First-principles data

DFT (PBEsol) run on defect chalcopyrite Ga₂CdTe₄ finished: atomic volume = 31.4 Å³ per atom; vs experiment: volume = 31.32 Å³/atom (diffraction)
DFT (PBEsol) run on CdZnSeTe (space group R3m), +1.5% uniaxial strain along [1-100], other dimensions held finished: E(ε) − E(0) = 1.339 meV/atom, uniaxial normal stress (compression negative) = 1.205 GPa
DFT (PBEsol) run on SnSi₅ (space group P3m1, No. 156) finished: shear modulus (VRH average) = 46.13 GPa, Young's modulus (Voigt–Reuss–Hill average) = 115.8 GPa, elastic stiffness coefficient c11 = 141.6 GPa, elastic stiffness coefficient c12 = 50.97 GPa, elastic stiffness coefficient c13 = 40.14 GPa, elastic stiffness coefficient c33 = 165.8 GPa
DFT-LDA run on Ruddlesden–Popper TiLaKO₄ finished: harmonic mean of the directional hole effective masses = 3.988 m_e